crystal, symmetry, functional, remark, result, experimental value
BaTaH7, P21, HSE06, -, calculated least direct gap 2.05 eV; calculated band gap with spin-orbit coupling 2.00 eV; calculated least direct gap with spin-orbit coupling 2.04 eV, -
RbC4O3SF9, "P21/c, No. 14", HSE06, -, calculated least direct gap 7.61 eV; calculated band gap with spin-orbit coupling 7.58 eV, -
K2NaTlBr4, "P2/m, No. 10", HSE06, -, calculated least direct gap 4.53 eV; calculated band gap with spin-orbit coupling 4.19 eV; calculated least direct gap with spin-orbit coupling 4.31 eV, -
CaGdCuSe2S, "Cmcm, No. 63", HSE06, -, calculated least direct gap 2.24 eV, -
SnGe2Te2Se, "Cmc21, No. 36", HSE06, -, calculated least direct gap 1.01 eV; calculated band gap with spin-orbit coupling 0.79 eV; calculated least direct gap with spin-orbit coupling 0.95 eV, -
Cs5Br4Cl, Immm, HSE06, -, calculated least direct gap 5.60 eV; calculated band gap with spin-orbit coupling 5.44 eV; calculated least direct gap with spin-orbit coupling 5.44 eV, -
SrLaCuGaO5, "Cc, No. 9", r2SCAN, -, calculated least direct gap 1.20 eV, -
MgZrRhIn, "F-43m, No. 216", HSE06, -, calculated least direct gap 1.57 eV; calculated band gap with spin-orbit coupling 0.71 eV, -
LiBa2OsO6, Fm-3m, HSE06, -, calculated least direct gap 1.13 eV, -
RbPbTbBr6, "P-31c, No. 163", HSE06, 4f levels left out, calculated least direct gap 5.07 eV, -
Ba2CaMnN4, "Pbca, No. 61", HSE06, -, calculated least direct gap 1.20 eV, -
NaAg2YF6, C2/m, r2SCAN, -, calculated least direct gap 2.98 eV, -
Gd3Au3Sb4, "I-43d, No. 220", HSE06, -, calculated least direct gap 1.10 eV; calculated band gap with spin-orbit coupling 0.83 eV, -
CaZnSi2O6 clinopyroxene, -, HSE06, -, calculated least direct gap 6.35 eV; calculated band gap with spin-orbit coupling 6.18 eV, -
CsKC2, Pnma, HSE06, -, calculated least direct gap 4.76 eV; calculated band gap with spin-orbit coupling 4.74 eV, -
MgInCrS4, "Imma, No. 74", HSE06, -, calculated least direct gap 2.68 eV, -
LaSe2F, "C2/m, No. 12", HSE06, -, calculated least direct gap 1.32 eV; calculated band gap with spin-orbit coupling 1.10 eV, -
C9H10O4, P-1, HSE06, -, calculated least direct gap 4.15 eV; calculated band gap with spin-orbit coupling 4.15 eV, -
Fe3(AsO4)2(O2)4, "P1, No. 1", r²SCAN+U, -, calculated least direct gap 1.87 eV, -
Rb3Ca2PbBr9, "P-3m1, No. 164", HSE06, -, calculated least direct gap 4.99 eV; calculated band gap with spin-orbit coupling 4.07 eV; calculated least direct gap with spin-orbit coupling 4.21 eV, -
CdCrF5, C2/c, HSE06, -, calculated least direct gap 5.17 eV, -
Li2Sr4Si4ON8, "P4/mnc, No. 128", HSE06, -, calculated least direct gap 3.66 eV; calculated band gap with spin-orbit coupling 3.66 eV, -
Na5TlBr6, "C2/m, No. 12", r²SCAN+rVV10, -, calculated least direct gap 4.26 eV; calculated band gap with spin-orbit coupling 3.98 eV, -
Ag2TeCl6, "R-3, No. 148", HSE06, -, calculated least direct gap 3.56 eV; calculated band gap with spin-orbit coupling 3.14 eV; calculated least direct gap with spin-orbit coupling 3.30 eV, -
C22H28N2NiO10, "P-1, No. 2", r²SCAN+rVV10, -, calculated least direct gap 2.13 eV, -
C11H12Cl2N2S2, "Fdd2, No. 43", HSE06, -, calculated least direct gap 3.87 eV; calculated band gap with spin-orbit coupling 3.81 eV, -
Ag2Nb4O11, Cc, HSE06, -, calculated least direct gap 3.66 eV; calculated band gap with spin-orbit coupling 3.58 eV, "Ag2Nb4O11 (R3c): smallest direct gap = 3.3 eV (powder, UV-visible diffuse reflectance), band gap = 3.1 eV"
SrMg2N2, "P-3m1, No. 164", GW (G0W0@r²SCAN), -, calculated least direct gap 3.36 eV; quasiparticle weight at valence top 0.75; quasiparticle weight at conduction bottom 0.81; calculated band gap with spin-orbit coupling 3.35 eV; calculated least direct gap with spin-orbit coupling 3.35 eV, -
Sr2CmSbO6, P21/c, HSE06, -, calculated least direct gap 4.58 eV; calculated band gap with spin-orbit coupling 3.83 eV, -
murdochite-type Ni6MnO8, -, HSE06, -, calculated least direct gap 3.69 eV, -
Ba3SrNb2O9, "P63/mmc, No. 194", HSE06, -, calculated least direct gap 4.96 eV; calculated band gap with spin-orbit coupling 4.95 eV, -
GaOCl, "Pmmn, No. 59", r²SCAN+rVV10, -, calculated least direct gap 4.65 eV, -